| crystal | symmetry | system | theory | remark | result | lab value |
|---|---|---|---|---|---|---|
| β1-trinickel silicide | - | at 2.5 GPa | revPBE | doubtful | density of states within about 0.2 eV of the Fermi level 0.485 states/eV per atom | - |
| ordered Mg0.6Zn0.4O | C2/m, No. 12 | -3% uniaxial strain along [001] | DFT-PBEsol | - | longest distance from O to its first shell of neighbours 2.125 Å; mean transverse strain 0.722 % | - |
| EuPd2Ge2 | P4/nmm | -1.5% biaxial strain in the (110) plane | DFT-PBE | - | volume 19.4 Å³/atom | - |
| tin molybdenum telluride (SnMo3Te8) | Pmm2, No. 25 | - | SCAN | doubtful: it includes the strain energy of another functional's geometry | formation energy -0.05 eV/atom | - |
| intermetallic RuGa3 | P42/mnm, No. 136 | - | vdW-DF-cx | - | volume 17.8 Å³/atom | volume 17.56 Å³/atom (diffraction) |
| ordered ZrS1.25Te0.75 | Pm, No. 6 | - | DFT (LDA) | - | density of states within about 0.4 eV of the Fermi level 0.207 states/eV per atom | - |
| scandium cadmium germanide (ScCdGe) | P63mc, No. 186 | - | DFT-PBE | - | volume 20.2 Å³/atom | - |
| KAlHf2O6 | P4/mmm | on the lattice of KScHf2O6 | DFT-PBEsol | doubtful: the gap is so narrow that the bands may be crossed or inverted | calculated smallest direct gap 0.467 eV | - |
| ordered W0.75Mo0.25O3 | P4, No. 75 | -3% biaxial strain in the (100) plane, other dimensions held | PET-OMat-S (machine-learned potential) | - | lowest optical phonon at the zone centre (negative if imaginary) -147.4 cm⁻¹ | - |
| YScIn2O6 | R3 | - | MACE-MPA-0 (machine-learned potential) | - | bulk modulus 151 GPa | - |
| ordered Hf0.5Zr0.5O2 | Pmn21, No. 31 | at 2 GPa | DFT-PBEsol | - | hole mass (harmonic mean over directions) 1.957 m_e | - |
| hafnium niobium nitride (HfNb5N6) | C2/m, No. 12 | -1.2% uniaxial strain along [100] | MACE-MPA-0 (machine-learned potential) | - | volume 11.2 Å³/atom | - |